NOSrY (space group P4/mmm, No. 123)
functional: RPA@r2SCAN
formation energy: -2.32 eV/atom

BGaP2 (space group P3m1, No. 156), +1.5% biaxial strain parallel to (0001)
functional: LDA
energy relative to the unstrained cell: 5.575 meV/atom
mean in-plane stress, positive in tension: 3.802 GPa

AuLa2Si2Zn (space group P-6m2, No. 187)
functional: GGA-PBEsol
remark: doubtful
resistivity at 300 K: 163.9 μΩ cm

NbPt2Se4Te2 (space group C2/m, No. 12), same cell size and shape as VPt2Se4Te2
functional: rVV10
mean distance to the nearest neighbour: 2.641 Å
mean distance from the Nb site to its 6 nearest neighbours: 2.681 Å

Se2Ti (space group P42/mnm, No. 136)
functional: r2SCAN+rVV10
computed band gap: 0.00 eV
experiment: Se2Ti (1T, normal (undistorted) phase, P-3m1): band gap 0.08 eV (single crystal, ARPES)

AuCu2La3Pt6 (space group C2/m, No. 12)
functional: GGA-PBEsol
bulk modulus: 138 GPa

La2LiSi2Zn (space group P-6m2, No. 187), same cell size and shape as La2CuZnSi2
functional: r²SCAN
density of states within about 0.2 eV of the Fermi level: 0.627 states/eV per atom
Drude plasma energy (mean over directions): 2.589 eV
Drude plasma energy (in the basal plane): 2.820 eV
Drude plasma energy (along c): 2.051 eV
resistivity times mean free path, ρλ (mean over directions): 23.84 10⁻¹⁶ Ω m²
resistivity times mean free path, ρλ (in the basal plane): 20.40 10⁻¹⁶ Ω m²

hcp Ru (space group P63/mmc, No. 194)
functional: M06-SX
density of states within about 0.2 eV of the Fermi level: 0.540 states/eV per atom
mean Fermi velocity: 10.21 10⁵ m/s

ordered Hf0.75Ti0.25N (space group I4/mmm, No. 139)
functional: PET-OMAD-S (machine-learned potential)
formation energy: -1.93 eV/atom

F6SrV (space group R-3m, No. 166), +2% biaxial strain parallel to (11-20)
functional: GGA-PBEsol
magnetic moment: 0.12 μB/atom

ordered ZnS0.25Se0.75 (space group Cm, No. 8), -1.5% equibiaxial strain in (001), other strain components zero
functional: PET-OMAD-S (machine-learned potential)
energy relative to the unstrained cell: 4.674 meV/atom
mean in-plane stress, positive in tension: -2.401 GPa

Ba2HfZrN4 (space group I-4)
functional: GGA-PBEsol
longitudinal speed of sound in a polycrystal: 4.358 km/s
transverse speed of sound in a polycrystal: 2.094 km/s
elastic Debye temperature: 263.9 K

Au4O3 (space group I41/amd, No. 141)
functional: r²SCAN
computed band gap: 0.00 eV

MgNb2Ni3 (space group P4/mmm, No. 123), -1.6% biaxial strain parallel to (001)
functional: GGA-PBEsol
volume: 13.5 Å³/atom

Al2AsInSb2 (space group P3m1, No. 156)
functional: GGA-PBEsol
shear modulus (Hill average): 26.44 GPa
Young's modulus (Hill average): 68.01 GPa
elastic constant C11: 90.86 GPa
elastic constant C12: 35.68 GPa
elastic constant C13: 30.22 GPa
elastic constant C33: 103.0 GPa

AgPd (space group P-6m2, No. 187)
functional: MS2
volume: 15.6 Å³/atom

Al2As3Ga (space group I-4m2, No. 119), uniaxially strained by +2% along [001]
functional: PBE0
computed band gap: 2.68 eV

ordered Hf0.5Zr0.5Au (space group P4mm, No. 99)
functional: PET-OMAD-S (machine-learned potential)
shear modulus (Hill average): 60.90 GPa
Young's modulus (Hill average): 159.2 GPa
elastic constant C11: 183.1 GPa
elastic constant C12: 127.1 GPa
elastic constant C13: 102.9 GPa
elastic constant C33: 203.4 GPa

AgAs2In3Se2 (space group P-4m2, No. 115)
functional: HSE
volume: 28.4 Å³/atom

BaBiMg2Sb (space group P3m1, No. 156)
functional: GGA-PBEsol
elastic constant C13: 21.84 GPa
elastic constant C33: 63.99 GPa
elastic constant C44: 27.34 GPa
Poisson's ratio (Hill average): 0.234
longitudinal speed of sound in a polycrystal: 3.626 km/s
transverse speed of sound in a polycrystal: 2.137 km/s

cubic double perovskite Sr2MnWO6 (space group Fm-3m)
functional: MACE-MPA-0 (machine-learned potential)
volume: 13.8 Å³/atom
experiment: Sr2MnWO6 (P21/c): volume 12.92 Å³/atom (diffraction)

Sn2HfSiO8 (space group C2/m)
functional: LDA
formation energy: -2.68 eV/atom

HRb (space group R3m, No. 160), same cell size and shape as CsH
functional: r²SCAN
mean distance to the nearest neighbour: 3.166 Å
mean distance from the Rb site to its 6 nearest neighbours: 3.180 Å

CdO6PtSn2 (space group Cmmm, No. 65), uniaxially strained by -0.75% along [001]
functional: HSE
remark: doubtful
computed band gap: 0.20 eV

Al5As2P2Sb (space group I-4m2, No. 119)
functional: LDA
volume: 22.5 Å³/atom

Cs3NaSe (space group Pm-3m, No. 221)
functional: SOGGA
remark: doubtful: the gap is so narrow that the bands may be inverted
hole mass (harmonic mean over directions): 1.002 m_e

CaTiF6 (space group Fm-3m)
functional: PET-MAD-S 1.6+D3(BJ) (machine-learned potential)
volume: 17.4 Å³/atom
experiment: CaTiF6 (R-3m): volume 16.99 Å³/atom (diffraction)

HfMg2Zn3 (space group P4/mmm, No. 123)
functional: PET-OMAD-S (machine-learned potential)
elastic constant C44: 65.35 GPa
Poisson's ratio (Hill average): 0.262
longitudinal speed of sound in a polycrystal: 4.223 km/s
transverse speed of sound in a polycrystal: 2.398 km/s
elastic Debye temperature: 308.4 K

HHgI (space group P1, No. 1)
functional: rVV10
formation energy: -0.28 eV/atom

MgS4W (space group C2/c, No. 15)
functional: r²SCAN
electron effective mass: 0.83 m_e

InAlAsSb (space group P3m1)
functional: r2SCAN+SOC
remark: doubtful: it includes the strain energy of another functional's geometry
formation energy: -0.35 eV/atom

Mo2SSe2Te (space group Pm, No. 6), +2% equibiaxial strain in (001), other strain components zero
functional: HSE06+D3
mean distance to the nearest neighbour: 2.493 Å
shortest distance from Se to its first shell of neighbours: 2.517 Å
longest distance from Se to its first shell of neighbours: 2.535 Å